[r²SCAN] SnGePb6 (P-42m), +1.5% biaxial strain in the (001) plane: out-of-plane strain normal to (001) = -1.945 %
[GGA-PBEsol] Sn4Si (R-3m): V/N = 31.6 Å³/atom
[r²SCAN] rhombohedral AgCoMo3Nb3 (#146), +1.5% (0001) biaxial strain: net magnetization = 0.27 μB/atom
[GGA-PBE] rhombohedral CuPt (#166): basal-plane ρλ = 6.925 10⁻¹⁶ Ω m², bulk resistivity × MFP, c direction = 13.32 10⁻¹⁶ Ω m²
[WC] orthorhombic Ru4NbWTi2 (#47): electronic DOS in a window of about ±0.2 eV centered on the Fermi energy = 0.871 states/eV per atom
[EAM (force field)] monoclinic Ni3Co2Cu (#12): softest optical mode frequency at q = 0 (negative if unstable) = 160.3 cm⁻¹
[rigid-ion Morse (force field)] orthorhombic ordered Mg0.4Zn0.6O (#44), +0.5% (001) biaxial strain: energy difference ΔE with respect to the unstrained lattice = 0.127 meV atom⁻¹, mean in-plane stress σ_∥ (positive = tensile) = 0.336 GPa
[HSE06@PBE] rhombohedral GaInO3 (#155): computed min. direct gap = 3.349 eV [observed: GaInO3 (β-Ga2O3 type, C2/m): band gap = 3.3 eV (approximate)]
[rigid-ion Morse (force field)] trigonal ordered Sn0.5Si0.5O2 (#150): V/N = 20.2 Å³/atom
[SevenNet-0 (machine-learned potential)] cubic BaSnO3 (Pm-3m): ΔH_f = -2.23 eV atom⁻¹
[GGA-PBE] CsCl-type CuTi, P4/mmm before relaxation (remark: doubtful: it includes the strain energy of another functional's geometry): ΔH_f = -0.07 eV atom⁻¹ [observed: CuTi (P4/nmm): formation enthalpy = -19.2 kJ/mol, or -0.0995 eV/atom (powder, high-temperature calorimetry)]
[GLLB-SC] tetragonal Cd3F2Br4 (#139): computed E_gap = 3.32 eV
[GGA-PBEsol] monoclinic TaNa2O3 (#12): electron effective mass = 2.04 mₑ
[GGA-PBEsol] cubic V2CdSe4 (#227), fixed CdCr2Se4 cell: electronic DOS in a window of about ±0.4 eV centered on the Fermi energy = 0.818 states/eV per atom, spin polarization around the Fermi energy = 97.29 %, largest on-site spin moment = 1.911 Bohr magnetons
[GGA-PBEsol] WNbS2Se2, sheet, +4.5% equibiaxial in-plane strain: mean nearest-neighbour (NN) spacing = 2.479 angstrom, thickness d from the bottommost to the topmost atom = 3.131 angstrom, shortest center-to-vertex distance in the S coordination polyhedron = 2.420 angstrom, longest S–neighbour distance in the first coordination sphere = 2.505 angstrom
[optB88-vdW] CdI2-type hafnium diselenide: isotropic shear modulus μ (Hill approximation) = 22.44 GPa, Young's modulus (Voigt–Reuss–Hill average) = 55.15 GPa, single-crystal elastic constant C11 = 117.3 GPa, single-crystal elastic constant C12 = 24.29 GPa, single-crystal elastic constant C13 = 9.20 GPa
[GGA-PBE] tetragonal VLaLiO4 (#129), FM ordering: lattice parameter along the a axis = 3.797 angstrom, cell length c = 11.69 angstrom, density ρ = 5.141 g/cm^3, mean nearest-neighbour (NN) spacing = 2.027 angstrom
[PET-OMat-S (machine-learned potential)] HfTlAlAs2 (P-4m2): softest optical mode frequency at q = 0 (negative if unstable) = 36.94 cm⁻¹
[LAK] ScInN2 (P4/mmm), -1% uniaxial strain along [110]: energy difference ΔE with respect to the unstrained lattice = 1.196 meV atom⁻¹, uniaxial stress (tension positive) = -2.855 GPa
[GGA-PBE] tetragonal Hf2CN (#123) (remark: doubtful: it includes the strain energy of another functional's geometry): ΔH_f = -1.39 eV atom⁻¹
[HSE] ScN (F-43m), on the lattice of InN: computed min. direct gap = 3.569 eV [observed: unstrained ScN (rock-salt, Fm-3m): smallest direct gap = 2.1 eV]
[MACE-MPA-0 (machine-learned potential)] monoclinic hafnium germanate (HfGeO4) (#14): V/N = 11.1 Å³/atom [observed: HfGeO4 (I41/a): volume = 10.34 Å³/atom (diffraction)]
[r²SCAN] MgGeN2 (P3m1), +3% uniaxial strain along [0001]: lattice parameter along the a axis = 3.193 angstrom, cell length c = 5.514 angstrom, density ρ = 4.261 g/cm^3, mean nearest-neighbour (NN) spacing = 1.881 angstrom, shortest center-to-vertex distance in the Mg coordination polyhedron = 1.993 angstrom, longest Mg–neighbour distance in the first coordination sphere = 2.221 angstrom [observed: unstrained MgGeN2 (Pna21): density = 4.41 g/cm³ (X-ray density, X-ray powder diffraction)]
[WC] cubic Ta3SiGe4 (#215): electronic DOS in a window of about ±0.2 eV centered on the Fermi energy = 0.672 states/eV per atom
[rev-vdW-DF2] orthorhombic ordered SnSe0.5Te0.5 (#38), -1.5% (001) biaxial strain: longest Te–neighbour distance in the first coordination sphere = 3.078 angstrom, out-of-plane strain normal to (001) = 0.315 %
[MACE-MPA-0 (machine-learned potential)] rhombohedral AgSbTi2O6 (#146), -1.5% (0001) biaxial strain (remark: doubtful: it relaxed to a cell whose proportions differ from the given one's by over 8%): V/N = 14.6 Å³/atom
[LDA] rhombohedral PdFe3Li3O8 (#166), -0.8% (0001) biaxial strain: net magnetization = 0.87 μB/atom
[GGA-PBEsol] tetragonal Sn2PbBaO6 (#107), fixed BaPbTi2O6 cell: softest optical mode frequency at q = 0 (negative if unstable) = -145.4 cm⁻¹, mean high-frequency relative permittivity = 5.179, polarization-averaged long-wavelength refractive index = 2.276, Δn (n_e − n_o) = -0.023
[PBE+rVV10L] LiLa2RuO6 (P21/c), -2.25% biaxial strain in the (010) plane: largest on-site spin moment = 1.892 Bohr magnetons [observed: unstrained LiLa2RuO6 (P21/c): ordered moment = 2.2 μB (powder, for Ru, neutron diffraction)]
[GGA-PBE] orthorhombic Sn2LaKO6 (#38), -2% (010) biaxial strain: computed E_gap = 1.38 eV
[GFN1-xTB (tight binding)] 24R-silicon carbide, (0001)-plane biaxial strain: +1%, cell clamped out of plane: computed E_gap = 2.08 eV [observed: unstrained SiC (24-layer polytype, R3m): band gap = 2.73 eV (the lowest indirect exciton gap, at an unstated temperature)]
[WC] In6SbBi5 (Pmm2), +1% biaxial strain in the (001) plane (remark: doubtful): electronic DOS in a window of about ±0.4 eV centered on the Fermi energy = 0.318 states/eV per atom